BaFe2Cr2O8 (space group R-3) was studied in PBE+U, where its volume equals 13.4 Å³ per atom. MgCd$_{2}$ZnTe$_{4}$ (space group Pm, No. 6) (pressure: 6 GPa) was studied in DFT (PBEsol), where its volume equals 28.6 Å³ per atom. Within PW91, B33 ZrNi (space group Cmcm) (at 10 GPa) is found to have a volume of 15.8 Å³ per atom. Experiment gives ZrNi (Cmcm) at ambient pressure a volume of 16.65 Å³/atom (diffraction). cubic SrTiO$_{3}$ (space group Pm$\bar{3}$m, No. 221) (+1.6% strain applied along the [111] axis) was studied in DFT (PBEsol), where its volume equals 11.9 Å³ per atom. Experimentally, unstrained SrTiO3 (Pm-3m) has a volume of 11.85 Å³/atom (diffraction). ordered TiSi$_{0.75}$Ge$_{0.25}$ (space group P2/m, No. 10) (+2% biaxial strain parallel to (100)) was studied in DFT (PBE), where its volume equals 15.3 Å³ per atom. Hf2NbC2N (space group I4mm) was studied in PET-MAD-S 1.6 (machine-learned potential), where its volume equals 11.8 Å³ per atom. Sr$_{2}$RuNbO$_{6}$ (space group P4/mmm, No. 123) was studied in DFT (PBE), where its volume equals 13.0 Å³ per atom. Within DFT (PBE), InAlP2 (space group P-4m2) is found to have a volume of 23.4 Å³ per atom.